First-principles data

Calculations on cesium hexafluorohafnate (space group Fm-3m) with GGA-PBEsol yield an energy of formation of -3.46 eV/atom.
With GGA-PBEsol, we obtain for Y<sub>6</sub>N<sub>5</sub>F (space group C2/m) ((001) plane strained biaxially by +1%) a volume of 14.5 Å³/atom.
With r²SCAN, we obtain for Y<sub>2</sub>Ag (space group P-62m) (2 GPa) a change in volume of -3.235 %.
Calculations on TiSnS<sub>2</sub>Se<sub>2</sub> (space group P-3m1) with r2SCAN+D3(BJ) yield a mean electron mass of 0.91 m_e.
Calculations on ScBiTe (space group P4/nmm) with PET-OMAD-S (machine-learned potential) yield an elastic constant C44 of 19.57 GPa, a Poisson's ratio (Hill average) of 0.299, a longitudinal speed of sound in a polycrystal of 3.559 km/s, a transverse speed of sound in a polycrystal of 1.905 km/s and an elastic Debye temperature of 212.8 K.
Calculations on Co<sub>5</sub>Pd<sub>4</sub>Ni (space group P3m1) (+2% [1-100] uniaxial strain) with OFR2 yield a calculated band gap of 0.00 eV.
Calculations on Ge2H2Cl4 (space group P21/c) with LDA yield a volume of 19.3 Å³/atom.
With SevenNet-l3i5 (machine-learned potential), we obtain for Ba<sub>2</sub>CdSb<sub>2</sub> (space group Cmc2<sub>1</sub>) an energy of formation of -0.89 eV/atom.
With GGA-PBEsol, we obtain for TiW<sub>2</sub>CrN<sub>4</sub> (space group P3m1) ((0001) plane strained biaxially by -3.6%) a calculated band gap of 0.00 eV.
Calculations on CoCu<sub>4</sub>In (space group F-43m) with r²SCAN (remark: doubtful: the average over energy may be far from the value at the Fermi level itself, and can even change the other way) yield a density of states within about 0.2 eV of the Fermi level of 0.980 states/eV per atom.
Calculations on Sc<sub>2</sub>MnCuSn<sub>4</sub> (space group Amm2) with PBEsol+DMFT yield a calculated band gap of 0.00 eV.
Calculations on BaPd<sub>2</sub>As<sub>2</sub> (space group C2/m) (3 GPa) with r²SCAN yield a density of 8.085 g/cm³, a mean distance to the nearest neighbour of 2.724 Å and a shortest distance from Pd to another atom of 2.513 Å.
Calculations on Mg<sub>6</sub>Pd<sub>8</sub>ZnCd (space group Cmmm) with optPBE-vdW (remark: doubtful: it includes the strain energy of another functional's geometry) yield an energy of formation of -0.68 eV/atom.
With GGA-PBEsol, we obtain for NbWCo10 (space group P312) a volume of 11.1 Å³/atom.
Calculations on TiPd<sub>2</sub>Au<sub>4</sub> (space group C2/m) with EAM (force field) yield a bulk modulus of 157 GPa.
Calculations on Ti<sub>5</sub>W<sub>4</sub>Al (space group P4/mmm) with EAM (force field) yield a volume of 16.8 Å³/atom.
Calculations on C<sub>8</sub>H<sub>6</sub>BrN<sub>3</sub>O<sub>2</sub> (space group P-1) ((001) plane strained biaxially by +1.2%) with rVV10 yield a volume of 10.8 Å³/atom. In experiments on unstrained C8H6BrN3O2 (P-1), the volume is 11.27 Å³/atom (298 K, diffraction).
With MACE-MPA-0 (machine-learned potential), we obtain for Ba<sub>2</sub>TiRuO<sub>6</sub> (space group P4/mmm) a bulk modulus of 163 GPa.
Calculations on Pd<sub>9</sub>AgBi<sub>2</sub> (space group P4/mmm) (2 GPa) with r²SCAN yield a density of states within about 0.4 eV of the Fermi level of 0.594 states/eV per atom.
With HSE06, we obtain for Ca<sub>2</sub>PdAu<sub>3</sub>Cd<sub>2</sub> (space group P3m1) a volume of 22.0 Å³/atom.
Calculations on In3AlP2As2 (space group Cm) with SevenNet-0 (machine-learned potential) yield an energy of formation of -0.30 eV/atom.
Calculations on Zr8OsRu (space group P-1) (+1.6% uniaxial strain along [001], other dimensions held) with HSE06 yield a density of states within about 0.2 eV of the Fermi level of 0.911 states/eV per atom, an energy relative to the unstrained cell of 4.069 meV/atom and a uniaxial stress, positive in tension of 3.597 GPa.
With HSE06, we obtain for Hf<sub>3</sub>Cr<sub>2</sub>In<sub>3</sub> (space group Immm) (magnetic moments reversed on every other (110) plane) a calculated band gap of 0.00 eV.
With PET-OMat-S (machine-learned potential), we obtain for scheelite strontium tungstate (+1.5% [110] uniaxial strain) an energy relative to the unstrained cell of 0.772 meV/atom and a uniaxial stress, positive in tension of 1.087 GPa.